Boltzmann equation in r²SCAN gives the radium titanium oxide Ra₂TiO₄ in P2₁/c, monoclinic (temperature: 300) a κ_l,avg at T = 300 K (r²SCAN) of 0.86 W/(m·K), a 300 K lattice thermal conductivity (LTC) in the lowest-κ direction from r2SCAN Boltzmann transport calculations of 0.72 W/(m·K), a κ_L anisotropy (max/min) at 300 K from the r²SCAN phonon BTE of 1.47, a mean relative phonon linewidth at 300 K (BTE, r2SCAN) of 7.2 % and an off-diagonal share of the lattice thermal conductivity at 300 K from r2SCAN Boltzmann transport of 37 %.

Boltzmann equation in r²SCAN gives LiNbO3-type ZnGeO₃ a κ_l,avg at T = 300 K (r²SCAN) of 10.46 W/(m·K).

Boltzmann equation in r²SCAN predicts that weberite-type Sm₃TaO₇ in C222₁, orthorhombic (temperature: 300) has a κ_l,avg at T = 300 K (r²SCAN) of 3.02 W/(m·K), a 300 K lattice thermal conductivity (LTC) in the lowest-κ direction from r2SCAN Boltzmann transport calculations of 2.18 W/(m·K), a κ_L anisotropy (max/min) at 300 K from the r²SCAN phonon BTE of 1.91, a mean phonon Γ/ω (r2SCAN, 300 K) of 3.3 % and an off-diagonal share of the lattice thermal conductivity at 300 K from r2SCAN Boltzmann transport of 19 %.

In the lab, In2O3 (Ia-3) shows a thermal conductivity of 13.1 W/(m K) (300 K). Boltzmann equation in r²SCAN gives corundum-type In2O3 in R-3c a κ_l,avg at T = 300 K (r²SCAN) of 15.95 W/(m·K).

Boltzmann equation in r²SCAN gives the lead beryllium fluoride PbBeF₄ in I4₁/a, tetragonal (temperature: 300) a κ_l,avg at T = 300 K (r²SCAN) of 1.35 W/(m·K).

Boltzmann equation in r²SCAN gives the francium actinium hafnium oxide FrAcHf₂O₆ in Pmn2₁, orthorhombic (temperature: 300) a κ_l,avg at T = 300 K (r²SCAN) of 1.58 W/(m·K), a 300 K lattice thermal conductivity (LTC) in the lowest-κ direction from r2SCAN Boltzmann transport calculations of 1.52 W/(m·K), a κ_L anisotropy (max/min) at 300 K from the r²SCAN phonon BTE of 1.10, a mean relative phonon linewidth at 300 K (BTE, r2SCAN) of 5.5 % and an off-diagonal share of the lattice thermal conductivity at 300 K from r2SCAN Boltzmann transport of 29 %.

Boltzmann equation in r²SCAN predicts that LiLuMgN2 in P3m1 (temperature: 300) has a κ_l,avg at T = 300 K (r²SCAN) of 11.1 W/(m·K), a 300 K lattice thermal conductivity (LTC) in the lowest-κ direction from r2SCAN Boltzmann transport calculations of 7.65 W/(m·K), a κ_L anisotropy (max/min) at 300 K from the r²SCAN phonon BTE of 1.67, a mean relative phonon linewidth at 300 K (BTE, r2SCAN) of 1.7 % and an off-diagonal share of the lattice thermal conductivity at 300 K from r2SCAN Boltzmann transport of 2 %.

Boltzmann equation in r²SCAN predicts that RbB₃O₅ in P2₁2₁2₁, orthorhombic (temperature: 300) has a κ_l,avg at T = 300 K (r²SCAN) of 1.51 W/(m·K), a 300 K lattice thermal conductivity (LTC) in the lowest-κ direction from r2SCAN Boltzmann transport calculations of 1.10 W/(m·K), a κ_L anisotropy (max/min) at 300 K from the r²SCAN phonon BTE of 1.72, a mean relative phonon linewidth at 300 K (BTE, r2SCAN) of 2.8 % and an off-diagonal share of the lattice thermal conductivity at 300 K from r2SCAN Boltzmann transport of 22 %.

Boltzmann equation in r²SCAN predicts that the thallium mercury sulfide Tl₂HgS₂ in P2₁/c, monoclinic (temperature: 300) has a κ_l,avg at T = 300 K (r²SCAN) of 0.44 W/(m·K), a 300 K lattice thermal conductivity (LTC) in the lowest-κ direction from r2SCAN Boltzmann transport calculations of 0.34 W/(m·K), a κ_L anisotropy (max/min) at 300 K from the r²SCAN phonon BTE of 1.69, a mean relative phonon linewidth at 300 K (BTE, r2SCAN) of 6.9 % and an off-diagonal share of the lattice thermal conductivity at 300 K from r2SCAN Boltzmann transport of 32 %.

Boltzmann equation in r²SCAN gives Li₂WO₄(IV) (temperature: 300) a κ_l,avg at T = 300 K (r²SCAN) of 3.2 W/(m·K), a 300 K lattice thermal conductivity (LTC) in the lowest-κ direction from r2SCAN Boltzmann transport calculations of 2.29 W/(m·K), a κ_L anisotropy (max/min) at 300 K from the r²SCAN phonon BTE of 1.74, a mean relative phonon linewidth at 300 K (BTE, r2SCAN) of 4.3 % and an off-diagonal share of the lattice thermal conductivity at 300 K from r2SCAN Boltzmann transport of 15 %.

Boltzmann equation in r²SCAN gives LaSeF in P6₃/mmc, hexagonal (temperature: 300) a κ_l,avg at T = 300 K (r²SCAN) of 5.19 W/(m·K), a 300 K lattice thermal conductivity (LTC) in the lowest-κ direction from r2SCAN Boltzmann transport calculations of 4.91 W/(m·K), a κ_L anisotropy (max/min) at 300 K from the r²SCAN phonon BTE of 1.09 and an off-diagonal share of the lattice thermal conductivity at 300 K from r2SCAN Boltzmann transport of 2 %.

Experiment gives LiCdSb (F-43m) a thermal conductivity of 3.2 W/(m K) (polycrystal, 303 K, less the electrons' part, laser flash). Boltzmann equation in r²SCAN gives LiCdSb in F-43m (temperature: 300) a κ_l,avg at T = 300 K (r²SCAN) of 4.04 W/(m·K), a 300 K lattice thermal conductivity (LTC) in the lowest-κ direction from r2SCAN Boltzmann transport calculations of 4.04 W/(m·K), a κ_L anisotropy (max/min) at 300 K from the r²SCAN phonon BTE of 1.00, a mean relative phonon linewidth at 300 K (BTE, r2SCAN) of 3.2 % and an off-diagonal share of the lattice thermal conductivity at 300 K from r2SCAN Boltzmann transport of 2 %.

Boltzmann equation in r²SCAN predicts that matlockite-type SrClF in P4/nmm has a κ_l,avg at T = 300 K (r²SCAN) of 3.26 W/(m·K).

Boltzmann equation in r²SCAN predicts that the thorium titanium oxide ThTiO₄ in P2₁/c, monoclinic (temperature: 300) has a κ_l,avg at T = 300 K (r²SCAN) of 2.93 W/(m·K), a 300 K lattice thermal conductivity (LTC) in the lowest-κ direction from r2SCAN Boltzmann transport calculations of 2.38 W/(m·K), a κ_L anisotropy (max/min) at 300 K from the r²SCAN phonon BTE of 1.38, a mean phonon Γ/ω (r2SCAN, 300 K) of 3.0 % and an off-diagonal share of the lattice thermal conductivity at 300 K from r2SCAN Boltzmann transport of 20 %.

Experimentally, AlTaO4 (C2/m) has a thermal conductivity of 3.9 W/(m K) (polycrystal, 94.5% dense, 298 K, laser flash with DSC heat capacity). Boltzmann equation in r²SCAN predicts that the aluminum tantalum oxide AlTaO₄ in I4₁md, tetragonal (temperature: 300) has a κ_l,avg at T = 300 K (r²SCAN) of 10.9 W/(m·K), a 300 K lattice thermal conductivity (LTC) in the lowest-κ direction from r2SCAN Boltzmann transport calculations of 10.29 W/(m·K), a κ_L anisotropy (max/min) at 300 K from the r²SCAN phonon BTE of 1.09, a mean relative phonon linewidth at 300 K (BTE, r2SCAN) of 1.9 % and an off-diagonal share of the lattice thermal conductivity at 300 K from r2SCAN Boltzmann transport of 4 %.

Measurements on MgTiO3 (R-3) find a thermal conductivity of 6.7 W/(m K) (ceramic, 298 K, 1.7% porosity). Boltzmann equation in r²SCAN gives LiNbO3-type MgTiO₃ (temperature: 300) a κ_l,avg at T = 300 K (r²SCAN) of 12.5 W/(m·K).

Boltzmann equation in r²SCAN predicts that orthorhombic ZnSnN2 in Pna21 (temperature: 300) has a κ_l,avg at T = 300 K (r²SCAN) of 45.4 W/(m·K), a 300 K lattice thermal conductivity (LTC) in the lowest-κ direction from r2SCAN Boltzmann transport calculations of 44.31 W/(m·K), a κ_L anisotropy (max/min) at 300 K from the r²SCAN phonon BTE of 1.05, a mean relative phonon linewidth at 300 K (BTE, r2SCAN) of 0.4 % and an off-diagonal share of the lattice thermal conductivity at 300 K from r2SCAN Boltzmann transport of 0.0 %.

Boltzmann equation in r²SCAN gives Ba2HoSbO6 in Fm-3m (temperature: 300) a κ_l,avg at T = 300 K (r²SCAN) of 4.48 W/(m·K), a 300 K lattice thermal conductivity (LTC) in the lowest-κ direction from r2SCAN Boltzmann transport calculations of 4.48 W/(m·K), a κ_L anisotropy (max/min) at 300 K from the r²SCAN phonon BTE of 1.00, a mean phonon Γ/ω (r2SCAN, 300 K) of 2.2 % and an off-diagonal share of the lattice thermal conductivity at 300 K from r2SCAN Boltzmann transport of 8 %.

Boltzmann equation in r²SCAN gives AgSbO₃ in R-3c, rhombohedral (temperature: 300) a κ_l,avg at T = 300 K (r²SCAN) of 7.16 W/(m·K).

Boltzmann equation in r²SCAN gives the copper zinc gallium sulfide CuZn₂GaS₄ in Pmn2₁, orthorhombic (temperature: 300) a κ_l,avg at T = 300 K (r²SCAN) of 15.0 W/(m·K), a 300 K lattice thermal conductivity (LTC) in the lowest-κ direction from r2SCAN Boltzmann transport calculations of 14.61 W/(m·K), a κ_L anisotropy (max/min) at 300 K from the r²SCAN phonon BTE of 1.07, a mean relative phonon linewidth at 300 K (BTE, r2SCAN) of 2.4 % and an off-diagonal share of the lattice thermal conductivity at 300 K from r2SCAN Boltzmann transport of 1 %.

Boltzmann equation in r²SCAN gives cubic perovskite CsCaF₃ in Pm-3m, cubic (temperature: 300) a κ_l,avg at T = 300 K (r²SCAN) of 2.91 W/(m·K).

Boltzmann equation in r²SCAN predicts that the calcium cadmium phosphide CaCd₂P₂ in P-3m1, trigonal (temperature: 300) has a κ_l,avg at T = 300 K (r²SCAN) of 3.5 W/(m·K), a 300 K lattice thermal conductivity (LTC) in the lowest-κ direction from r2SCAN Boltzmann transport calculations of 2.91 W/(m·K), a κ_L anisotropy (max/min) at 300 K from the r²SCAN phonon BTE of 1.30, a mean relative phonon linewidth at 300 K (BTE, r2SCAN) of 2.4 % and an off-diagonal share of the lattice thermal conductivity at 300 K from r2SCAN Boltzmann transport of 2 %.

Boltzmann equation in r²SCAN predicts that Y₂O₂S in P6₃/mmc, hexagonal (temperature: 300) has a κ_l,avg at T = 300 K (r²SCAN) of 15.4 W/(m·K), a 300 K lattice thermal conductivity (LTC) in the lowest-κ direction from r2SCAN Boltzmann transport calculations of 11.65 W/(m·K), a κ_L anisotropy (max/min) at 300 K from the r²SCAN phonon BTE of 1.48, a mean relative phonon linewidth at 300 K (BTE, r2SCAN) of 1.0 % and an off-diagonal share of the lattice thermal conductivity at 300 K from r2SCAN Boltzmann transport of 1 %.

Boltzmann equation in r²SCAN predicts that LiTi2N3 in Cmcm has a κ_l,avg at T = 300 K (r²SCAN) of 21.26 W/(m·K).

Boltzmann equation in r²SCAN gives the sodium tantalum oxide NaTaO₂ in R3m, rhombohedral (temperature: 300) a κ_l,avg at T = 300 K (r²SCAN) of 40.0 W/(m·K).

Boltzmann equation in r²SCAN gives wolframite-type ScNbO4 in P2/c (temperature: 300) a κ_l,avg at T = 300 K (r²SCAN) of 8.5 W/(m·K), a 300 K lattice thermal conductivity (LTC) in the lowest-κ direction from r2SCAN Boltzmann transport calculations of 5.97 W/(m·K), a κ_L anisotropy (max/min) at 300 K from the r²SCAN phonon BTE of 1.83, a mean relative phonon linewidth at 300 K (BTE, r2SCAN) of 1.8 % and an off-diagonal share of the lattice thermal conductivity at 300 K from r2SCAN Boltzmann transport of 6 %.

Boltzmann equation in r²SCAN gives Y2HgS4 in Fd-3m (temperature: 300) a κ_l,avg at T = 300 K (r²SCAN) of 1.7 W/(m·K).

Boltzmann equation in r²SCAN predicts that the cesium lithium vanadium oxide Cs₂LiVO₄ in Cmc2₁, orthorhombic (temperature: 300) has a κ_l,avg at T = 300 K (r²SCAN) of 0.99 W/(m·K), a 300 K lattice thermal conductivity (LTC) in the lowest-κ direction from r2SCAN Boltzmann transport calculations of 0.68 W/(m·K), a κ_L anisotropy (max/min) at 300 K from the r²SCAN phonon BTE of 1.98, a mean relative phonon linewidth at 300 K (BTE, r2SCAN) of 5.3 % and an off-diagonal share of the lattice thermal conductivity at 300 K from r2SCAN Boltzmann transport of 21 %.

Experiment gives ScBO3 (R-3c) a thermal conductivity of 23 W/(m K) (along c, 300 K, absolute steady-state longitudinal heat flow). Boltzmann equation in r²SCAN gives calcite-type ScBO3 in R-3c a κ_l,avg at T = 300 K (r²SCAN) of 17.9 W/(m·K).

Boltzmann equation in r²SCAN predicts that half-Heusler ZrPtSn (temperature: 300) has a κ_l,avg at T = 300 K (r²SCAN) of 16.5 W/(m·K).

Boltzmann equation in r²SCAN gives YZnON in P3m1, trigonal (temperature: 300) a κ_l,avg at T = 300 K (r²SCAN) of 8.7 W/(m·K), a 300 K lattice thermal conductivity (LTC) in the lowest-κ direction from r2SCAN Boltzmann transport calculations of 8.35 W/(m·K), a κ_L anisotropy (max/min) at 300 K from the r²SCAN phonon BTE of 1.06, a mean relative phonon linewidth at 300 K (BTE, r2SCAN) of 2.4 % and an off-diagonal share of the lattice thermal conductivity at 300 K from r2SCAN Boltzmann transport of 2 %.

Boltzmann equation in r²SCAN predicts that monoclinic HfF₄ (temperature: 300) has a κ_l,avg at T = 300 K (r²SCAN) of 2.7 W/(m·K), a 300 K lattice thermal conductivity (LTC) in the lowest-κ direction from r2SCAN Boltzmann transport calculations of 2.26 W/(m·K), a κ_L anisotropy (max/min) at 300 K from the r²SCAN phonon BTE of 1.38, a mean relative phonon linewidth at 300 K (BTE, r2SCAN) of 4.0 % and an off-diagonal share of the lattice thermal conductivity at 300 K from r2SCAN Boltzmann transport of 28 %.